Compound	Space group	Case	lab value	Theory	Remark	Result
Bi2TiAlO6	Amm2	+2% uniaxial strain along [010], other dimensions held	-	DFT-PBEsol	-	electronic density of states near the Fermi level (within about 0.2 eV) 0.348 states/eV per atom; spin polarization near E_F 42.58 %; maximum spin magnetic moment on a single atom 0.397 Bohr magnetons; strain energy 2.846 meV/atom; uniaxial stress (tension positive) 4.506 GPa
CuAlTe2	P3m1	+1% biaxial strain in the (0001) plane	-	DFT-PBEsol	-	lowest Γ-point phonon frequency excluding acoustic modes (imaginary reported as negative) 33.18 cm⁻¹
NbAsO5	Cc	-	-	optB88-vdW	-	average electron effective mass 0.78 m_0
Pb2SnTiO6	P4mm	-1.5% biaxial strain in the (001) plane	-	DFT-PBEsol	-	strain energy 4.204 meV/atom; mean in-plane normal stress in the tension-positive convention -3.160 GPa
ScB7P8	Pmm2	-	-	GFN1-xTB (tight binding)	doubtful: the gap is so narrow that the bands may be crossed or inverted	calculated smallest direct gap 0.165 eV
Al3PAsSb	Cm	-	-	DFT-PBEsol	-	cell volume per atom 23.9 Å3/atom
WMoSe4	-	two-dimensional crystal	-	DFT-PBE	-	calculated band-gap energy 1.55 eV
Cu4InAu3Sn4	P4mm	-	-	DFT-PBEsol	doubtful: it includes the strain energy of another functional's geometry	formation energy -0.06 eV/atom
SnSiO4	P-6m2	-	-	DFT (LDA)	-	average electron effective mass 0.57 m_0
Mg3Zn5SSe7	Pm	+3% biaxial strain in the (010) plane	-	DFT-PBE	-	lattice parameter a 8.450 Å; cell length b 4.014 Å; unit-cell edge length c 12.66 Å; volumetric mass density 4.039 g/cc; average nearest-neighbor distance ⟨d_NN⟩ 2.504 Å; shortest center-to-vertex distance in the Se coordination polyhedron 2.502 Å
OsAs2	Pnnm	on the lattice of FeAs2	-	MACE-MPA-0+D3(BJ) (machine-learned potential)	-	bulk modulus B_0 390 GPa
LuRu3C	Pm-3m	-1.2% biaxial strain in the (110) plane	-	SevenNet-0 (machine-learned potential)	-	strain energy 3.219 meV/atom; mean in-plane normal stress in the tension-positive convention -3.063 GPa
θ-Al2O3	C2/m	-2% biaxial strain in the (001) plane	-	DFT-PBEsol	-	average electron effective mass 0.39 m_0
CdSe	P63/mmc	on the lattice of CdS	unstrained CdSe (P63mc): shear modulus 15.29 GPa (polycrystal, 295 K, from pulse-echo speeds of sound), Young's modulus 42.17 GPa (polycrystal, 295 K, from pulse-echo speeds of sound)	DFT-PBEsol	-	G_H 24.64 GPa; Young's modulus E in the Hill approximation 69.25 GPa; c11 145.3 GPa; c12 105.8 GPa; c13 105.5 GPa; c33 180.9 GPa
GeSi2O6	C222	+3% uniaxial strain along [001]	-	MACE-MPA-0 (machine-learned potential)	-	cell volume per atom 14.9 Å3/atom
SnSeS	-	two-dimensional crystal, +3% biaxial strain in its plane	-	r2SCAN+D3(BJ)-ATM	-	calculated band-gap energy 1.31 eV
HfSiC2	R3m	-	-	DFT-r2SCAN	-	cell volume per atom 13.1 Å3/atom
Li2CdSiTe4	I-4	+4.5% shear strain between [100] and [001]	-	PW91	-	harmonic average of the effective mass of holes over crystal directions 0.417 m_0
CaPb2PSb	P3m1	-	-	DFT-PBE	-	lowest Γ-point phonon frequency excluding acoustic modes (imaginary reported as negative) 35.32 cm⁻¹
Li2CoRhO4	C2/m	-	-	SCAN	-	harmonic average of the effective mass of holes over crystal directions 2.958 m_0
ψ-Au3In2	-	-	-	PET-OMAD-S (machine-learned potential)	-	formation energy -0.17 eV/atom
Fe2CoNi	P4/mmm	-	-	DFT-PBE	-	magnetization M 1.77 μ_B/atom
wurtzite CdTe	P63mc	at 0.5 GPa	CdTe (F-43m) at ambient pressure: highest zone-centre phonon 141 cm⁻¹ (Raman scattering)	DFT-PBE	without LO-TO splitting	highest-frequency Γ mode without LO–TO splitting 138 cm⁻¹
AgAl	R-3m	+2.4% uniaxial strain along [0001]	-	DFT-PBE	-	calculated band-gap energy 0.00 eV